Calculated properties

formula	space group	case	method	volume [Å³/atom]	observed
AgHg₂InTeSe₃	#8	-	MS0	29.9	-
CdHg3STe3	Amm2	-	GAM	36.2	-
SrAlF₆	#225	+2.4% (001) biaxial strain	HSE	19.4	-
Rb₂LaBiS₄	#10	at 4 GPa	PET-OMat-S (machine-learned potential)	27.7	-
Ti₂Pd₃	#12	-	SOGGA	14.7	Ti2Pd3 (Cmcm): volume 15.33 Å³/atom (diffraction)
Hf4PdZn	Cmmm	-	GAM	20.0	-
MgHfIr₂	#71	-	GGA-PBEsol	15.8	-
BaPdAlSi2	I4mm	-	LAK	21.4	-
TiVGe	#139	-	GGA-PBEsol	14.6	-
Sc2In3YN6	C2/m	-	r²SCAN	12.5	-
Be₂CuInTe₄	#121	-	r²SCAN	26.4	-
La₃ZnCd₂	#123	-	DFT-LDA	27.1	-